First-principles data

Task: estimate the r2SCAN meta-GGA result for rhombohedral lanthanum orthoferrite (space group R3̄c) (spin-parallel state).
Answer: magnetic moment 1.0 μB per atom
When LaFeO3 (orthorhombic perovskite, Pnma) is measured, the saturation moment per atom is 0.0088 μB (single crystal, in a saturating field, weak ferromagnetic moment of canted antiferromagnet, bulk).

Q: What does r2SCAN meta-GGA give for monoclinic ordered Na₂Al₀.₅Ga₀.₅F₅ (space group C2/m) (+5.4% shear deformation between [100] and [010])?
A: The absorption edge at α = 10 μm⁻¹ is 7.965 eV, the reflectance R at λ = 589 nm is 2.092 %, the 589 nm refractive index is 1.338, the optical extinction coefficient at a wavelength of 589 nm is 0.000, the 193 nm refractive index is 1.428 and the optical extinction coefficient at a wavelength of 193 nm is 0.000.

Task: estimate the HSE06 hybrid DFT result for BaPbSc4O8 (space group F-43m).
Answer: computed energy band gap 3.7 eV

Task: estimate the MACE-MPA-0 (machine-learned potential) result for monoclinic ordered Sc₃Zr₀.₅Ti₀.₅O (space group Cm).
Answer: volume 19 Å3/atom

Q: What does DFT (PBEsol) give for monoclinic Ni₂V₃ (space group C2/c)?
A: The computed energy band gap is 0.0 eV.

Task: estimate the M08-HX result for monoclinic C₇H₈S (space group P2₁) ((010) in-plane biaxial strain of +3.6%).
Answer: computed minimum direct energy gap 6.778 eV

Task: estimate the rMS-RPBEl result for BaFe4InO7 (space group F-43m) (remark: not the ground state; doubtful: it includes the strain energy of another functional's geometry).
Answer: E_form -1.3 eV atom⁻¹

Task: estimate the r2SCAN meta-GGA result for ZnHg4Se2Te3 (space group I-4m2) (-1% biaxial strain in the (001) plane).
Answer: strain-induced change in total energy 0.924 meV/atom and average in-plane stress (σxx + σyy)/2 (tensile > 0) -0.451 GPa

Q: What does DFT (PBEsol) give for cubic perovskite SrFeO3 (space group Pm-3m) (-1% biaxial strain in the (001) plane)?
A: The magnetic moment is 0.7 μB per atom.
In the lab, unstrained SrFeO3 (Pm-3m) shows a saturation moment per atom of 0.7 μB (in a saturating field, 4 K, pulsed-field magnetization along [111]).

Q: What does HSE06 hybrid DFT give for Co2NiCu (space group P21/m) (+3% uniaxial strain along [100], other dimensions held) (remark: doubtful: the run may have ended in a false, metastable or unconverged electronic or spin state)?
A: The N(E) within ~0.2 eV of EF is 0.330 states/eV per atom, the spin polarisation of the electronic states near the Fermi level is -40.51 % and the maximum site-projected spin moment is 2.209 μ_B.

Q: What does evGW@r2SCAN give for Li2TiF6 (space group P42/mnm)?
A: The computed minimum direct energy gap is 11.33 eV.

Q: What does r2SCAN+D3(BJ) give for trigonal ordered TiS₀.₅Se₁.₂₅Te₀.₂₅ (space group P3m1)?
A: The ρ is 4.951 g/cm3, the average nearest-neighbor distance ⟨dNN⟩ is 2.519 Å, the unit cell dimension a is 3.524 Å, the unit-cell edge length c is 24.27 Å and the ⟨d⟩ from the Ti site to its 6 NNs is 2.542 Å.

Q: What does r2SCAN meta-GGA give for orthorhombic PtPd (space group Cmmm) (remark: doubtful: the cells may differ in a second way, such as a distortion that only some of them made, so their differences needn't come from the stated change)?
A: The average nearest-neighbor distance ⟨dNN⟩ is 2.719 Å, the unit cell dimension a is 4.711 Å, the b lattice parameter is 8.276 Å, the unit-cell edge length c is 4.705 Å and the ⟨d⟩ from the Pd site to its 12 NNs is 2.835 Å.

Task: estimate the WC result for orthorhombic TaAl₂C₂ (space group Immm).
Answer: N(E) within ~0.2 eV of EF 0.426 states/eV per atom

Q: What does PET-OMat-S (machine-learned potential) give for rhombohedral Ti₂NiCo₄Ru (space group R3̄m)?
A: The GH is 41.73 GPa, the Young's modulus (Voigt–Reuss–Hill average) is 116.0 GPa, the elastic stiffness constant C11 is 294.9 GPa, the elastic stiffness constant C12 is 130.8 GPa, the elastic stiffness constant C13 is 103.4 GPa and the elastic stiffness constant C33 is 320.1 GPa.

Q: What does HSE06 hybrid DFT give for Sc5SiSeS3 (space group Cm) (-3.6% biaxial strain in the (010) plane, other dimensions held)?
A: The N(E) within ~0.2 eV of EF is 0.316 states/eV per atom, the strain-induced change in total energy is 42.77 meV/atom and the average in-plane stress (σxx + σyy)/2 (tensile > 0) is -11.38 GPa.

Task: estimate the DD-PBE0 result for tetragonal Al₂Ba₂O₅ (space group P4/mmm) (same cell size and shape as Ba₂Sc₂O₅).
Answer: computed energy band gap 2.8 eV

Task: estimate the GAM result for Sn3Si3C8 (space group R3m) (at 1.5 GPa).
Answer: N(E) within ~0.4 eV of EF 0.034 states/eV per atom

Q: What does HSE06+D3(BJ) give for trigonal Hf₃S₅Te (space group P3m1) (+4.5% shear deformation between [112̄0] and [0001])?
A: The N(E) within ~0.2 eV of EF is 0.144 states/eV per atom.

Q: What does rVV10 give for orthorhombic ordered Hf₀.₇₅Ti₀.₂₅TaSi (space group Amm2)?
A: The N(E) within ~0.4 eV of EF is 0.508 states/eV per atom.

Task: estimate the N12 result for Pb4SnS3Se2 (space group I4/mmm) (+2% uniaxial strain along [110], other dimensions held).
Answer: strain-induced change in total energy 3.606 meV/atom and uniaxial stress σ (positive in tension) 2.231 GPa

Task: estimate the DFT (PBEsol) result for tetragonal CdMoHf₂ (space group P4/mmm) (same cell size and shape as Hf₂MoIn).
Answer: Debye temperature ΘD from the average sound velocity 247.1 K

Task: estimate the HSE06 hybrid DFT result for orthorhombic ordered In₀.₅Al₀.₅P₀.₅As₀.₅ (space group Pmm2).
Answer: computed minimum direct energy gap 1.869 eV

Task: estimate the optB88-vdW result for A15 SnTa₃ (at 8 GPa).
Answer: N(E) within ~0.2 eV of EF 1.186 states/eV per atom